First-principles data

TiFe6Ge6 (P6/mmm)
functional: r2SCAN
largest atomic moment: 2.51 μB
magnetisation: 0.00 T
size of the spin polarisation at Fermi level: 0.00 %
lead of parallel spins over the best other order: -31 meV per magnetic atom
experiment: ordered moment 1.68 μB (for Fe, 2 K, powder neutron diffraction)

CdIn2SnAs4 (I-42m), (2 1 1) face
functional: r2SCAN
surface energy: 0.64 J/m2

BiCuOS (P4/nmm), (1 1 4) face
functional: r2SCAN
surface energy: 0.60 J/m2

MgGaAlSe4 (I-4)
functional: AFQMC on cohesion (with the RPA's size correction)
cohesive energy by AFQMC: 3.72 eV per atom
share of the cohesive energy that comes from correlation: 36.2 %

MnTeO3 (Pnma)
functional: HSE06
largest atomic moment: 4.27 μB
magnetisation: 0.00 T
lead of parallel spins over the best other order: -20 meV per magnetic atom

SrNiH6 (R-3m)
functional: r2SCAN
volume: 9.4 Å³/atom

Cu3MgV4O14 (P1)
functional: r2SCAN+U
bulk modulus: 74 GPa

FeCo2Al8 (Immm)
functional: r2SCAN
shear modulus: 81 GPa
Young's modulus: 202 GPa

Sc2SnO2 (I4/mmm)
functional: r2SCAN
magnetic moment: 0.00 μB/atom

CdBeO2 (I-42d)
functional: the Wannier-Mott model (on r2SCAN's masses and permittivity)
remark: by the Wannier-Mott model
calculated binding energy of the exciton that the optical gap counts: 0.18 eV

zinc-blende MgSe (F-43m)
functional: r2SCAN
shear modulus: 17.7 GPa
Young's modulus: 47.5 GPa

Li2SrP2 (I4/mmm), element: Sr
functional: a learned potential, harmonic, on a structure that the potential relaxed and DFT didn't
lowest optical phonon at Γ (negative if imaginary) by a learned potential: 137 cm⁻¹
highest phonon at Γ without the LO shift by a learned potential: 434 cm⁻¹
lowest phonon among the waves that double the cell (negative if imaginary) by a learned potential: 86 cm⁻¹
most imaginary phonon (negative, or 0 if there is none) by a learned potential: 0 cm⁻¹
top of the phonon spectrum by a learned potential: 476 cm⁻¹
mean phonon frequency by a learned potential: 264 cm⁻¹

GaAlAsP (R3m)
functional: r2SCAN
Young's modulus: 125 GPa

BaS4O13 (C2/c)
functional: r2SCAN
bulk modulus: 22 GPa

Zr2Al3 (Fdd2), (010) surface
functional: r2SCAN
work function: 3.84 eV

CoSn (P213)
functional: PBEsol
magnetic moment: 0.00 μB/atom

EuCoGe3 (I4mm)
functional: r2SCAN
bulk modulus: 95 GPa
experiment: bulk modulus 75.6 GPa (BaNiSn3-type tetragonal, 300 K, synchrotron powder XRD)

Ca3Zn2Ge3 (Cmcm)
functional: HSE06
calculated band gap: 0.00 eV

LiHgPS4 (I-4)
functional: r2SCAN
formation energy: -0.58 eV/atom

C15b Laves phase CaMgNi4
functional: the RPA on formation and cohesion (on r2SCAN's orbitals)
cohesive energy by the RPA: 3.49 eV per atom
formation energy by the RPA: -0.166 eV per atom

SrZrGeO5 (C2/c)
functional: r2SCAN+rVV10
density: 4.93 g/cm³
energy above competing phases: -2 meV/atom
cohesive energy: 6.31 eV/atom

Al2VO5 (Cmcm)
functional: r2SCAN+U+rVV10
volume: 10.0 Å³/atom

HfMnAl (Amm2)
functional: r2SCAN
largest atomic moment: 3.19 μB
magnetisation: 0.24 T
size of the spin polarisation at Fermi level: 2 %
lead of parallel spins over the best other order: -17 meV per magnetic atom

ZrAuIn (F-43m)
functional: derived from the RPA on a second structure type (on r2SCAN's orbitals)
absolute RPA energy difference from the ZrBeSi-type form: 37 meV per atom